DFT results

Calculations on a nanosheet of GeSb₂Te₄ (uniaxial strain of +1% in the sheet plane, transverse to the shortest primitive vector, no Poisson relaxation) with PBEsol yield a theoretical E_g (direct) of 0.455 eV.
Calculations on GaN (applied [0001]–[112̄0] shear of +3.6%) with PBE (remark: without LO-TO splitting) yield a highest-frequency Γ mode without LO–TO splitting of 653 1/cm. As measured, unstrained GaN (P63mc) has a highest zone-centre phonon of 692 cm⁻¹ (300 K, inelastic x-ray scattering).
With PBEsol, we obtain for IrRh (No. 164) a mean density of states in a window of roughly ±0.2 eV centred on E_F of 1.427 states/eV per atom.
With LDA, we obtain for InAg₃Se₂ (No. 47) (using the InNa₃Se₂ cell parameters) a mean distance to the closest neighbouring atom of 2.700 Å and a mean distance between the Ag site and its first-shell neighbors of 2.830 Å.
With PBE, we obtain for CuMnO₂ (No. 123) (at 1.5 GPa) a magnetic moment of 0.0 μ_B/atom.
With r²SCAN, we obtain for MgSiO₃ (No. 8) (at 10 GPa) an atomic volume of 9 A^3/atom. When MgSiO3 (Pbca) at ambient pressure is measured, the volume is 10.41 Å³/atom (diffraction).
With PBE, we obtain for Ba₂H₆CoO₆ (No. 14) a maximum local spin moment of 2.436 μB.
Calculations on Ca5Fe2V3O14 (P1) with PBE+U yield a maximum local spin moment of 3.750 μB.
With GFN1-xTB (tight binding), we obtain for BP (P-6m2) an atomic volume of 11 A^3/atom. In the lab, BP (F-43m) shows a volume of 11.77 Å³/atom (diffraction).
Calculations on Ag₄FCl₃ (No. 123) with GFN1-xTB (tight binding) yield a wavenumber of the lowest-lying optical phonon at the Brillouin zone centre (negative if imaginary) of -39.63 1/cm.
Calculations on SnSi₅C₄Ge₂ (No. 8) with SevenNet-l3i5 (machine-learned potential) yield an atomic volume of 15 A^3/atom.
Calculations on HfTiSi₂ (No. 65) with RPBE yield a mean density of states in a window of roughly ±0.2 eV centred on E_F of 0.475 states/eV per atom.
Calculations on TiVO₃ (No. 161) (-1.6% equibiaxial strain in (112̄0)) with PBE yield a strain perpendicular to the (112̄0) plane of 0.435 %.
Calculations on Zn₂STe (No. 160) with Stillinger-Weber (force field) yield a c44 of 28.08 GPa, a Voigt-Reuss-Hill Poisson ratio ν_VRH of 0.330, a longitudinal wave velocity of the polycrystalline aggregate of 5.380 km/s, a S-wave velocity of the polycrystalline material of 2.711 km/s and a θ_D^el of 312.5 K.
Calculations on TiSi₃O₈ (No. 12) with PBE (remark: doubtful) yield a conduction-band effective mass of 2.49 m0.
Calculations on PdNi₅Al₆ (No. 12) (+1.5% equibiaxial strain in (010)) with PBEsol yield a mean density of states in a window of roughly ±0.4 eV centred on E_F of 0.412 states/eV per atom, a total energy per atom referenced to zero strain of 2.694 meV atom⁻¹ and a mean biaxial stress (tension positive) of 2.813 GPa.